Simulation summary

1. Ni2Cr (I4/mmm): r2SCAN meta-GGA a 2.437 Å, cell length c 10.72 Å
2. rhombohedral AlBiO3, Au_{Al}, 1 out of 8: r2SCAN meta-GGA a 5.454 Å, cell length c 13.48 Å, mean dopant–neighbour distance over the 6 closest atoms 2.151 Å, relative change in mean atomic volume 4.015 %
3. HgPb7Te8 (Pmmm): r2SCAN meta-GGA a 4.582 Å, lattice parameter b 6.520 Å, cell length c 18.26 Å
4. ZrTe2S6 (C2/m): r2SCAN+D3(BJ) a 12.05 Å, lattice parameter b 3.743 Å, cell length c 10.60 Å
5. In4Au3 (I-43d): r2SCAN meta-GGA a 8.479 Å
6. Ga2In3PAs4 (Cm): r2SCAN meta-GGA a 13.80 Å, lattice parameter b 4.161 Å, cell length c 10.20 Å
7. IrPd3Al4 (R3), Ag substituting for Ir, 1 in 4: r2SCAN meta-GGA a 6.910 Å, cell length c 8.370 Å, mean dopant–neighbour distance over the 7 closest atoms 2.681 Å, relative change in mean atomic volume 0.849 %
8. Cu2Sb2S5, freestanding sheet: r2SCAN meta-GGA a 3.816 Å, lattice parameter b 6.144 Å, thickness d from the bottommost to the topmost atom 5.684 Å
9. Ga3P2As (P3m1), Sn substituting for Ga (site 2 of 6), 1 in 24: r2SCAN meta-GGA a 3.917 Å, cell length c 19.28 Å, mean dopant–neighbour distance over the 4 closest atoms 2.562 Å, relative change in mean atomic volume 1.346 %
10. Ti4P3 (I-43d), As_{P}, 1 out of 12: r2SCAN meta-GGA a 7.433 Å, mean dopant–neighbour distance over the 8 closest atoms 2.624 Å, relative change in mean atomic volume 0.870 %
11. In2ZnPd3 (P4/mmm): r2SCAN meta-GGA a 3.186 Å, cell length c 9.619 Å, ρ 10.45 g/cm³, avg. NN distance rNN 2.743 Å, minimum nearest-neighbour distance 2.677 Å
12. Cd5MgSeTe5 (Pm), P_{Te} (site 1 of 5), 1 out of 10: r2SCAN meta-GGA a 7.805 Å, lattice parameter b 4.526 Å, cell length c 11.16 Å, mean dopant–neighbour distance over the 4 closest atoms 2.518 Å, relative change in mean atomic volume -2.851 %
13. Ga4AgBa2Ge3 (P-4m2): r2SCAN meta-GGA a 4.695 Å, cell length c 10.41 Å
14. Mg2CrCo3S8 (R-3m), Sn substituting for Co, 1 in 6: r2SCAN meta-GGA (remark: not the ground state) a 7.078 Å, cell length c 17.30 Å, mean dopant–neighbour distance over the 6 closest atoms 2.533 Å, relative change in mean atomic volume 4.209 %
15. Zn2TiO4 (P4322): HSE06 hybrid DFT a 6.005 Å, cell length c 8.400 Å [experiment: a = 5.993, c = 8.427 Å (diffraction)]
16. Hf2AsP (R3m): r2SCAN meta-GGA a 3.677 Å, cell length c 19.22 Å
17. PrNaO2 (I4_1/amd): DFT (PBEsol) a 4.706 Å, cell length c 10.72 Å, ρ 5.480 g/cm³, avg. NN distance rNN 2.362 Å, average bond length from O to its 5 closest atoms 2.372 Å [experiment: a = 4.763, c = 10.966 Å (tetragonal α-LiFeO2 structure)]
18. GaCr2C MAX phase, Ca_{Cr}, 1 out of 16: r2SCAN meta-GGA (remark: doubtful) a 2.931 Å, cell length c 12.75 Å, mean dopant–neighbour distance over the 3 closest atoms 2.314 Å, relative change in mean atomic volume 9.017 %
19. A15 V3Ge, Si_{V}, 1 out of 24: r2SCAN meta-GGA a 4.735 Å, mean dopant–neighbour distance over the 14 closest atoms 2.779 Å, relative change in mean atomic volume -0.050 %
20. Al2NiCoIr2Zr2 (P-4m2): DFT (PBEsol) a 4.375 Å, cell length c 6.202 Å, ρ 10.33 g/cm³, avg. NN distance rNN 2.679 Å, average bond length from Co to its 8 closest atoms 2.680 Å
21. LaRuIrAs2 (I-4m2): r2SCAN meta-GGA a 4.098 Å, cell length c 11.60 Å, ρ 9.924 g/cm³, avg. NN distance rNN 2.609 Å, average bond length from As to its 4 closest atoms 2.435 Å
22. BaGe7P12 (R-3), Sb_{Ge} (6-fold site), 1 out of 14: r2SCAN meta-GGA a 12.82 Å, cell length c 9.322 Å, mean dopant–neighbour distance over the 6 closest atoms 2.746 Å, relative change in mean atomic volume 1.340 %
23. Ba3SSe2 (P-3m1): r2SCAN meta-GGA a 4.644 Å, cell length c 11.38 Å
24. epsilon1-Cu3Ge: r2SCAN meta-GGA a 4.176 Å, lattice parameter b 5.246 Å, cell length c 4.522 Å, ρ 8.827 g/cm³, avg. NN distance rNN 2.569 Å, minimum nearest-neighbour distance 2.559 Å [experiment: a = 4.2 Å (on the paper's own axes)]